Calculations on 3R-InCuO2 with r2SCAN+rVV10 yield an average volume per atom of 13.5 Å3/atom. Experimentally, it has a volume of 13.60 Å³/atom (diffraction). With HSE06, we obtain for Be3Si3B2As8 (P-4) a theoretical VBM–CBM gap of 1.48 eV. Calculations on the (0001) surface of HgSn(BO3)2 (R-3) with band alignment in G0W0 (on r2SCAN's bands) (remark: about 1.1 eV more on a face of like energy) yield an IP (G0W0) of 7.90 eV and an E_vac − E_CBM (G0W0, most stable face) of 3.67 eV. Calculations on rhombohedral Hf2Ga4Sc3NaN10 (R3m) with r2SCAN yield a G-modulus of 99 GPa and a tensile modulus of 248 GPa. Calculations on the (001) facet of tetragonal ZnPd7Ca2P3 (I-4m2) with RPBE yield a RPBE ΔE_ads(*N) of -0.25 eV. Calculations on hexagonal Al4HfC4 (P-6m2) with r2SCAN yield a theoretical density of 5.26 g cm⁻³, a decomposition energy (negative if stable) of 96 meV atom⁻¹, a cohesive energy (E_coh) of 6.01 eV/atom and a total DOS at the Fermi energy of 0.20 per eV per atom. Calculations on monoclinic Au17Ag9Gd (Cm) with r2SCAN yield a theoretical density of 15.45 g cm⁻³, a decomposition energy (negative if stable) of 37 meV atom⁻¹, a cohesive energy (E_coh) of 3.39 eV/atom and a total DOS at the Fermi energy of 0.29 per eV per atom. Calculations on CuAlGe2P4 (Pc) with HISS yield a theoretical bandgap energy Eg from HISS of 1.66 eV and a theoretical difference between the lowest direct and fundamental band gaps (E_dir − Eg) in HISS of 0.29 eV. With HSE06, we obtain for Ca2PbZrO6 (P-1) a theoretical min. direct gap of 3.65 eV and a theoretical band gap including spin-orbit coupling of 3.52 eV. Calculations on trigonal IrPt2AgSe6 (P-31m) with r2SCAN+rVV10 yield a B0 of 59 GPa. Calculations on the hydrogen interstitial in beta-SiB3 with the study of a defect in HSE06 (with r2SCAN's lattice and size correction) yield an EC − ED (HSE06) of 0.57 eV and a deepest defect energy level above the VBM or below the CBM, whichever is closer (DFT-HSE06) of 0.57 eV. With r2SCAN+rVV10, we obtain for orthorhombic ordered AlAs0.5P0.5 (Pna2_1) a net magnetization of 0.00 μ_B/atom. With r2SCAN, we obtain for hexagonal NaBC (P6_3/mmc) a G-modulus of 119 GPa and a tensile modulus of 280 GPa. With r2SCAN+rVV10, we obtain for the (01-11) facet of trigonal Mg2SI2 (P-3m1) a surface energy per unit area of 0.26 J m-2. Calculations on monoclinic Rb2TiO4H2 (C2/c) with r2SCAN yield a self-trapping energy EST of a hole of 0.93 eV, an ε_STH − ε_VBM of 2.22 eV and an O-centered hole polaron level depth of 2.22 eV. Calculations on the (211) facet of orthorhombic Re4W3Zr5Si6 (Amm2) with r2SCAN yield a surface energy per unit area of 2.79 J m-2.